Calculated properties

C3H9N9O (P21, No. 4)
functional: HSE06
calculated electronic band gap: 4.94 eV

vacancy-ordered double perovskite rubidium hexachlorotellurate (Fm-3m, No. 225)
functional: HSE06
calculated electronic band gap: 3.17 eV
measured: optical gap 2.38 eV (300 K, diffuse reflectance)

EuAg2SnS4 (I222, No. 23)
functional: HSE06
calculated electronic band gap: 1.02 eV

YScS3 (Pnma, No. 62)
functional: HSE06
calculated electronic band gap: 2.76 eV

C12H16CoN2O8 (Imm2, No. 44)
functional: HSE06
calculated electronic band gap: 3.49 eV

RuBr3F (P2/c)
functional: r²SCAN+rVV10
calculated electronic band gap: 0.00 eV

ErMoO4F (P21/c)
functional: HSE06
remark: 4f levels left out
calculated electronic band gap: 5.24 eV

RbScHBP2O9 (P-1, No. 2)
functional: HSE06
calculated electronic band gap: 7.07 eV

Li2ScPuSe4 (P2/m, No. 10)
functional: HSE06
calculated electronic band gap: 1.39 eV

LiNb2OTe4Cl10 (P1)
functional: r²SCAN+rVV10
calculated electronic band gap: 0.00 eV

C14H18CuMo4N10O13 (P-1)
functional: HSE06
calculated electronic band gap: 3.11 eV

manganese(IV) carbonate (R-3, No. 148)
functional: HSE06
calculated electronic band gap: 3.22 eV

Pt6CuSn (P4/mmm)
functional: r2SCAN
calculated electronic band gap: 0.00 eV

Cs3InI4 (Cmmm, No. 65)
functional: r²SCAN+rVV10
calculated electronic band gap: 3.22 eV

NaBiNiO4 (Imma, No. 74)
functional: HSE06
calculated electronic band gap: 1.72 eV

Mn2Pu3N6 (I4/mmm)
functional: HSE06
calculated electronic band gap: 0.00 eV

anti-Th3P4-type Nd4Sb3
functional: r²SCAN+rVV10
remark: 4f levels left out
calculated electronic band gap: 0.00 eV

SrCa3Zn (Cm, No. 8)
functional: r2SCAN
calculated electronic band gap: 0.00 eV

Cr2UVO8 (Cmmm, No. 65)
functional: HSE06
calculated electronic band gap: 1.91 eV

AgAuIn2O4 (P-6m2, No. 187)
functional: HSE06
calculated electronic band gap: 0.73 eV

Nb2V3Mo (R-3m)
functional: r2SCAN
calculated electronic band gap: 0.00 eV

C8H5F3N2 (P32)
functional: HSE06
calculated electronic band gap: 4.17 eV

Tl2Mn(SeO4)2·6H2O (P21/c, No. 14)
functional: HSE06
calculated electronic band gap: 4.37 eV

Zn3V4(PO4)6 (P-1, No. 2)
functional: HSE06
calculated electronic band gap: 3.28 eV